First-principles data

Calculations on W3Al [Pm-3n] with HSE12 yield a density of states within about 0.2 eV of the Fermi level of 0.271 states/eV per atom.
With PBEsol+SOC, we obtain for Hf2Pt3 [I4/mmm] a computed band gap of 0.00 eV.
Calculations on Zr2Pt2GaSb [I-42d] ([110] axis strained uniaxially by +1.6%) with DD-PBE0 yield a computed band gap of 1.23 eV.
With HSE06, we obtain for Ta2Cr3Mn [R-3m] (cell parameters taken from Ta2V3Mn) a computed band gap of 0.00 eV.
With MACE-MPA-0 (machine-learned potential), we obtain for MnNi5 [Cmmm] a bulk modulus of 184 GPa.
Calculations on LiInTe2 [P-3m1] with SOGGA11-X yield a volume of 27.6 Å³ per atom.
With SevenNet-0 (machine-learned potential), we obtain for orthorhombic PtGe (biaxial ε_∥ = -0.75%, (100) plane) an energy relative to the unstrained cell of 0.500 meV/atom and a mean in-plane stress, positive in tension of -0.649 GPa.
With r2SCAN+rVV10, we obtain for Rh2LiSi2 [P4/mbm] (cell parameters taken from Rh2PdSi2) a density of states within about 0.2 eV of the Fermi level of 0.215 states/eV per atom.
Calculations on MgHgS2 [R3m] with PBEsol yield a volume of 24.0 Å³ per atom.
With PBEsol, we obtain for Cu2MgSiS4 [I-42m] a long-wavelength refractive index (mean over directions) of 2.617.
With LDA, we obtain for TiBr2 [R3m] a computed smallest direct gap of 1.089 eV.
With HSE06, we obtain for L12 Pt3Cd (biaxial ε_∥ = +0.8%, (001) plane) a lowest optical phonon at the zone centre (negative if imaginary) of 110.3 cm⁻¹.
With r2SCAN+D3(BJ), we obtain for VSnS3Se [P3m1] a lowest optical phonon at the zone centre (negative if imaginary) of -64.70 cm⁻¹.
With PBEsol, we obtain for Li3AgGe2O6 [P2_1] a computed band gap of 1.23 eV.
Calculations on MgCd2S3 [P3m1] with r2SCAN yield an energy of formation of -1.11 eV per atom.
Calculations on Zn4SSeTe2 [I-42m] with PBEsol yield an elastic constant C33 of 81.05 GPa, an elastic constant C44 of 35.73 GPa, a highest zone-centre vibration of the computed cell of 278.9 cm⁻¹, a Poisson's ratio (Hill average) of 0.302, a longitudinal speed of sound in a polycrystal of 4.200 km/s and a transverse speed of sound in a polycrystal of 2.237 km/s.
Calculations on La2PtCuN [P4/mmm] with r2SCAN (remark: without LO-TO splitting) yield a top optical phonon of 664 cm⁻¹.
With PET-OMat-S (machine-learned potential), we obtain for Ta10VCr [C2/m] a shear modulus (Hill average) of 39.71 GPa, a Young's modulus (Hill average) of 111.3 GPa, a Poisson's ratio (Hill average) of 0.401, a longitudinal speed of sound in a polycrystal of 3.978 km/s, a transverse speed of sound in a polycrystal of 1.615 km/s and an elastic Debye temperature of 210.2 K.
Calculations on Hg2Mn2S3Te [Pm] with LDA yield a density of states within about 0.2 eV of the Fermi level of 0.515 states/eV per atom, a spin polarisation near the Fermi level of 8.52 % and a largest spin moment on one atom of 2.911 μB.
With r2SCAN, we obtain for cubic CdS [F-43m] ([111] axis strained uniaxially by -0.75%) a lattice constant a of 5.878 Å, a density of 4.725 g/cm³, a mean distance to the nearest neighbour of 2.544 Å, a shortest distance from Cd to its first shell of neighbours of 2.544 Å, a longest distance from Cd to its first shell of neighbours of 2.546 Å and a mean transverse strain of 0.236 %. In experiments on unstrained CdS (cF8, F-43m), a = 5.83 Å. In experiments on unstrained CdS (sphalerite, F-43m), the density is 4.826 g/cm³.
Calculations on InGa2N2As [Imm2] (biaxial ε_∥ = -0.75%, (001) plane) with MACE-MPA-0 (machine-learned potential) (remark: doubtful: it relaxed to a cell whose proportions differ from the given one's by over 8%) yield an energy relative to the unstrained cell of 0.456 meV/atom and a mean in-plane stress, positive in tension of -0.598 GPa.
Calculations on Li3CeBi2 [P-3m1] (+0.75% biaxial strain in the (10-10) plane) with PBEsol yield a lattice constant c of 7.424 Å, a density of 6.885 g/cm³, a mean distance to the nearest neighbour of 2.885 Å, a shortest distance from Ce to its first shell of neighbours of 3.265 Å, a longest distance from Ce to its first shell of neighbours of 3.761 Å and a strain normal to the (10-10) plane of -0.389 %. When unstrained Li3CeBi2 (P-3m1) is measured, a = 4.679, c = 7.478 Å (200 K, diffraction).
With PET-OMAD-S (machine-learned potential), we obtain for KAg2 [Imma] a shear modulus (Hill average) of 11.38 GPa, a Young's modulus (Hill average) of 30.47 GPa, a Poisson's ratio (Hill average) of 0.339, a longitudinal speed of sound in a polycrystal of 2.910 km/s, a transverse speed of sound in a polycrystal of 1.438 km/s and an elastic Debye temperature of 163.0 K.
Calculations on BaMg2O3 [Immm] (biaxial ε_∥ = -2.25%, (010) plane) with HSEsol yield a computed band gap of 4.60 eV.